Simulation summary

- K2NiF4-type Rb$_{2}$MgF$_{4}$ in I4/mmm, #139: LDA average volume per atom 15 Å³ per atom
- ordered YSc$_{0.5}$In$_{0.5}$N$_{2}$ in Cmmm, #65: PBEsol average volume per atom 13 Å³ per atom
- Pd1 Pt1 Si1 in F$\bar{4}$3m, #216: revTPSS average volume per atom 15 Å³ per atom
- ordered Sn$_{0.4}$Si$_{0.6}$ in Imm2, #44: LDA average volume per atom 24 Å³ per atom
- CsRbLiInH6 in P3m1, +1.6% biaxial strain in the (0001) plane: PBEsol average volume per atom 17 Å³ per atom
- ZnCN2 in R-3m: PBEsol average volume per atom 11 Å³ per atom [observed: ZnCN2 (I-42d): volume = 13.16 Å³/atom (293 K, diffraction)]
- CaAgGeSi2 in I4mm: vdW-DF3-opt2 average volume per atom 20 Å³ per atom
- Zn4SSeTe2 in I-42m: r2SCAN average volume per atom 25 Å³ per atom
- Ga1 N1 Y3 in Pm$\bar{3}$m, #221, -0.8% [001] uniaxial strain: LDA average volume per atom 20 Å³ per atom
- F1 Na2 O2 Rh1 in P$\bar{3}$m1, #164: PBEsol average volume per atom 11 Å³ per atom
- B2 RuZr in Pm$\bar{3}$m, #221: r²SCAN+SOC average volume per atom 17 Å³ per atom [observed: volume = 17.16 Å³/atom (diffraction)]
- hexagonal LiO in P6$_{3}$/mmc, #194, +0.8% biaxial strain parallel to (0001): PET-OMat-S (machine-learned potential) average volume per atom 8 Å³ per atom [observed: unstrained LiO (P63/mmc): volume = 8.47 Å³/atom (diffraction)]
- Mg1 Sb2 Sr2 in Cmc2$_{1}$, #36: r2SCAN average volume per atom 34 Å³ per atom
- Cd1 Mg2 N2 in I4/mmm, #139: PET-OMat-S (machine-learned potential) average volume per atom 13 Å³ per atom
- Hf1 Mo1 N2 in P$\bar{6}$, #174: PET-OMAD-S (machine-learned potential) average volume per atom 11 Å³ per atom
- ordered PtS$_{0.5}$Se$_{1.5}$ in Cm, #8, P = 4 GPa: rVV10 average volume per atom 20 Å³ per atom
- As2 Cu3 Mo1 in P$\bar{4}$m2, #115: LDA average volume per atom 14 Å³ per atom
- beta-Si$_{3}$N$_{4}$ in P6$_{3}$/m, #176: r²SCAN+rVV10 average volume per atom 10 Å³ per atom [observed: volume = 10.40 Å³/atom (295 K, diffraction)]
- ordered Ga$_{0.25}$Al$_{0.75}$N in P$\bar{4}$m2, #115, -2.4% biaxial strain parallel to (001): rSCAN average volume per atom 10 Å³ per atom
- Br6 Cu2 Mo1 in R$\bar{3}$, #148, -2.4% biaxial strain parallel to (0001): r²SCAN+D3(BJ) average volume per atom 25 Å³ per atom
- Ni1 Si1 Zn1 in P4$_{2}$/mmc, #131: SevenNet-0 (machine-learned potential) average volume per atom 14 Å³ per atom
- C3 Pb1 Si3 Sn1 in Pm, #6: LDA average volume per atom 15 Å³ per atom
- Al3 Cu3 S2 Se4 in Cm, #8: PBEsol average volume per atom 20 Å³ per atom
- Ag4 Sb1 Sn1 in P4/mmm, #123: r2SCAN average volume per atom 20 Å³ per atom